First-principles data

Crystal	Space group	Method	Cell volume per atom [Å^3/atom]	expt.
WCu	P4/nmm, #129	PET-MAD-S 1.6 (machine-learned potential)	14.1	-
TiS₂ (titanium disulfide)	P3̄m1, #164	DFT-LDA	17.3	volume = 18.96 Å³/atom (diffraction)
CoNiAl₂	I4/mmm, #139	DFT (PBE)	11.9	-
SnS₂ (tin disulfide)	Fd3̄m, #227	DFT (PBE)	24.4	-
CuCrSe₂ (copper chromium diselenide)	R3m, #160	SevenNet-l3i5 (machine-learned potential)	19.5	volume = 18.89 Å³/atom (diffraction)
NiCu₅	C2/m, #12	SevenNet-0 (machine-learned potential)	11.6	-
C₄Si	R3̄m, #166	PET-OMAD-S (machine-learned potential)	7.5	-
CoNi₄Cu	Cm, #8	DFT (PBE)	11.1	-
hexagonal delafossite copper scandium oxide	-	CHGNet 0.3.0 (machine-learned potential)	13.0	volume = 12.79 Å³/atom (300 K, diffraction)
Ti₃W₂Si₃	P6₃/mcm, #193	DFT (r2SCAN)	15.1	-
ordered Hf₀.₅Zr₀.₅Cl₄	P2, #3	PET-OMat-S+D3(BJ) (machine-learned potential)	27.5	-
δ2-molybdenum mononitride	-	MACE-MPA-0 (machine-learned potential)	10.3	MoN (P63mc): volume = 10.01 Å³/atom (diffraction)
CoCu	P6̄m2, #187	PET-OMat-S (machine-learned potential)	11.3	-
ordered HfGe₀.₅Si₀.₅O₄	I4̄, #82	DFT (PBE)	10.2	-
tetragonal scheelite bismuth vanadate	I4₁/a, #88	DFT (PBEsol)	12.6	BiVO4 (Pbcn): volume = 13.44 Å³/atom (diffraction)
MnCoAlSi	F4̄3m, #216	DFT (PBE)	11.2	-
Pd₄Pt₂Si₃	Amm2, #38	DFT (r2SCAN)	14.4	-
SiO₂ (silica)	Pna2₁, #33	DFT (r2SCAN)	14.7	SiO2 (P3221): volume = 12.56 Å³/atom (diffraction)
ordered AgIn₀.₅Ga₀.₅Se₂	I4̄, #82	DFT (r2SCAN)	26.5	-
Cu₄Al₃	R3̄m, #166	EAM (force field)	14.1	-
CuPt-ordered In₀.₅Al₀.₅P	R3m, #160	DFT (PBEsol)	22.8	-
ordered Zr₀.₂₅Ti₀.₇₅Ga₀.₂₅Al₀.₇₅	Pm, #6	MACE-MPA-0 (machine-learned potential)	16.8	-
ordered In₀.₃₇₅Ga₀.₃₇₅Al₀.₂₅P	C2, #5	PET-OMat-S (machine-learned potential)	22.8	-
ordered TiGa₀.₅Al₀.₅	Pmmm, #47	DFT (PBE)	16.0	-